- ordered BaPd2As1.5Sb0.5 (space group P-4m2): PBEsol formation enthalpy -0.78 eV atom⁻¹
- Pd8Ge2Bi (space group C2/m): SevenNet-0 (machine-learned potential) bulk modulus B 100 GPa
- ordered Hg2Se0.5S0.5 (space group R-3m): TASK DOS near EF (about ±0.4 eV) 0.260 states/eV per atom
- CaCdOS (space group P63mc), +1% uniaxial strain along [0001]: TASK calculated minimum vertical band gap 3.245 eV
- Sr2Mo2CP2 (space group C2/m), +1% biaxial strain in the (100) plane: MACE-MPA-0 (machine-learned potential) E(ε) − E(0) 1.447 meV per atom, mean biaxial stress (tension positive) 1.130 GPa
- CsTlAg2Br4 (space group I222): PET-OMat-S (machine-learned potential) softest optical mode frequency at q = 0 (negative if unstable) 17.80 cm⁻¹
- SbCr2AlO6 (space group R3): HSEsol calculated band-gap energy 2.58 eV
- Pd6NiBi (space group P4/mmm), uniaxial strain ∥ [001]: +2%: LDA E(ε) − E(0) 1.129 meV per atom, tension-positive uniaxial stress 1.184 GPa
- TaReGe (space group P-62m): PBEsol formation enthalpy -0.21 eV atom⁻¹
- ScGaAl2O6 (space group P-3m1), +3% uniaxial strain along [0001]: r²SCAN calculated band-gap energy 4.10 eV
- SO2 (space group Aea2), uniaxial strain ∥ [100]: +0.8%: r2SCAN+D3(BJ) lowest photon energy hν with α ≥ 10 μm⁻¹ 3.822 eV, optical reflectance for 589 nm light 7.888 %, n(589 nm) 1.781, imaginary refractive index (589 nm) 0.000, n(193 nm) 1.195, imaginary refractive index (193 nm) 0.057; vs experiment: SO2 (Aea2): refractive index 1.48 (film, at 670 nm, 85 K, two-angle laser interferometry)
- PtCo4Ni3 (space group P3m1): r²SCAN crystallographic density Dx 10.98 g/cc, avg. NN distance rNN 2.467 Å, lattice parameter a 2.549 Å, c-axis lattice parameter 16.31 Å, average nearest-neighbor distance at the 12-coordinate Pt site 2.609 Å
- HfIrAg (space group Cmcm): WC DOS near EF (about ±0.2 eV) 0.412 states/eV per atom
- Na5InF8 (space group I-4): PBEsol+D3(BJ) electron effective mass 0.62 mₑ
- BaPbHgO2Br2 (space group Cm): TPSS (remark: doubtful: it includes the strain energy of another functional's geometry) formation enthalpy -1.49 eV atom⁻¹
- Ni3Sb2 (space group Ibam), -1% isotropic strain within the (001) plane: r²SCAN DOS near EF (about ±0.2 eV) 0.461 states/eV per atom, E(ε) − E(0) 2.027 meV per atom, mean biaxial stress (tension positive) -2.127 GPa
- Zn2SiSe4 (space group Fd-3m): HSE06 calculated band-gap energy 0.27 eV
- Co2Ga2Ge (space group P-3m1): N12 formation enthalpy -0.44 eV atom⁻¹
- C8H26Al2N4 (space group P-1), under 1.5 GPa: r2SCAN+D3(BJ) lattice parameter a 5.835 Å, b 6.569 Å, c-axis lattice parameter 8.290 Å, crystallographic density Dx 1.301 g/cc, avg. NN distance rNN 1.178 Å, shortest bond length from Al to its first coordination sphere 1.582 Å
- VAu (space group P4/mmm): LDA (VWN) (remark: not the ground state; doubtful) DOS near EF (about ±0.2 eV) 1.298 states/eV per atom, mean Fermi velocity ⟨vF⟩ 3.435 10⁵ m/s
- BaCrS2 (space group P4/nmm), -3% isotropic strain within the (001) plane: PBEsol+DMFT largest long-lived d-shell local moment in the paramagnetic state 3.668 μB, max. instantaneous d moment 3.828 μB
- ordered Mg0.5Cd0.5Sn2O3 (space group Pm), +2% isotropic strain within the (001) plane: HSE06+D3(BJ) calculated minimum vertical band gap 1.724 eV
- Sr2Sc2O5 (space group P4/mmm), -1.5% biaxial strain in the (100) plane: PBEsol calculated band-gap energy 2.11 eV
- Mg4Bi2O (space group I4/mmm): PBEsol formation enthalpy -0.90 eV atom⁻¹
- Hf2PdN (space group Cmcm): MACE-MPA-0 (machine-learned potential) softest optical mode frequency at q = 0 (negative if unstable) 51.96 cm⁻¹
- 3C-SiC (space group F-43m): r²SCAN average electronic part of the relative permittivity 6.521, isotropically averaged refractive index n(λ → ∞) 2.554, refractive index difference ne − no 0.000; vs experiment: electronic permittivity 6.52 (3C, 300 K), refractive index 2.576 (β, polycrystal, at 1152 nm, CVD); SiC (6-layer polytype, P63mc): size of the birefringence 0.043 (at 589 nm, Thibault's sodium-light value)
- WAs2 (space group C2/m), +2.4% isotropic strain within the (100) plane: r²SCAN lattice parameter a 9.042 Å, b 3.431 Å, c-axis lattice parameter 7.899 Å, crystallographic density Dx 10.50 g/cc, avg. NN distance rNN 2.549 Å, shortest bond length from As to its first coordination sphere 2.428 Å; vs experiment: WAs2 (C2/m): a = 9.085, b = 3.318, c = 7.69 Å (powder, X-ray diffraction, on the paper's own axes)
- TiAs2O6F2 (space group P-3m1), fixed TiP2O6F2 cell: GW (G0W0 from r2SCAN) calculated minimum vertical band gap 5.196 eV
- AuVF6 (space group R-3), uniaxial strain ∥ [0001]: +3%: HSE06 average transverse strain -1.007 %
- Zn3N2 (space group P63/mmc): r²SCAN cell volume per atom 11.7 A^3/atom
- Mn2Ti2CSi2 (space group I4/mmm): HSE06 net magnetic moment μ 1.07 μ_B/atom
- Cr2AuSe4 (space group Fd-3m), FM configuration: HSE06 calculated band-gap energy 0.00 eV